Simulation summary

Task: estimate the r²SCAN+rVV10 fit to orders result for MnRh2Se4 (space group Fd-3m) (transition: Néel).
Answer: Curie-Weiss temperature from energy mapping -326 K and magnon bandwidth from energy mapping 34 meV

Q: What does r²SCAN+rVV10 fit to orders give for Ni2FeTaO6 (space group R3) (transition: Néel)?
A: The Curie-Weiss temperature from energy mapping is -179 K.

Q: What does r²SCAN+U fit to orders give for La2CoMnO6 (space group R-3) (transition: Curie)?
A: The Curie-Weiss temperature from energy mapping is 354 K, the magnon bandwidth from energy mapping is 135 meV and the spin-wave stiffness D from energy mapping is 123 meV Å².

Task: estimate the r²SCAN+U fit to orders result for ZnCo<sub>3</sub>O<sub>4</sub> (space group Pm) (transition: Néel).
Answer: Curie-Weiss temperature from energy mapping -255 K

Measurements on V2O3F (rutile, P42/mnm) find a Curie-Weiss temperature of -70 K.
Task: estimate the PBE+U fit to orders result for V2O3F (space group Amm2) (transition: Curie).
Answer: Curie-Weiss temperature from energy mapping 134 K

Experiment gives MnVO3 (Pnma) a Curie-Weiss temperature of -154 K (for Mn, fitted between 120 and 200 K, from the magnetic susceptibility, on a polycrystal).
Q: What does r²SCAN+U fit to orders give for MnVO<sub>3</sub> (space group Cmcm) (transition: Curie)?
A: The Curie-Weiss temperature from energy mapping is 20 K, the magnon bandwidth from energy mapping is 131 meV and the spin-wave stiffness D from energy mapping is 29 meV Å².

Task: estimate the r²SCAN fit to orders result for NaCo2CrS4 (space group R-3m, No. 166) (transition: Néel).
Answer: Curie-Weiss temperature from energy mapping -421 K

Task: estimate the r²SCAN+U fit to orders result for LiFeO<sub>2</sub> (lithium iron(III) oxide) (space group Pna2<sub>1</sub>) (transition: Néel).
Answer: Curie-Weiss temperature from energy mapping -1052 K, magnon bandwidth from energy mapping 108 meV and magnon velocity from energy mapping 32.9 km s⁻¹

Experiment gives ReCl4 (phase not stated) a Curie-Weiss temperature of -108 K (fit over 220-300 K, magnetic susceptibility).
Q: What does r²SCAN+rVV10 fit to orders give for ReCl<sub>4</sub> (rhenium tetrachloride) (space group P2<sub>1</sub>2<sub>1</sub>2) (transition: Néel)?
A: The Curie-Weiss temperature from energy mapping is -312 K.

Q: What does r²SCAN+U fit to orders give for MnPt3O6 (space group Cmmm) (transition: Néel)?
A: The Curie-Weiss temperature from energy mapping is -54 K, the magnon bandwidth from energy mapping is 5 meV and the magnon velocity from energy mapping is 2.0 km s⁻¹.

Q: What does r²SCAN+U fit to orders give for MgV<sub>2</sub>O<sub>3</sub> (space group Immm) (transition: Néel)?
A: The Curie-Weiss temperature from energy mapping is -1611 K.

Q: What does r²SCAN fit to orders give for K<sub>3</sub>Mn<sub>2</sub>P<sub>2</sub>F (space group I4/mmm) (transition: Néel)?
A: The Curie-Weiss temperature from energy mapping is -2490 K.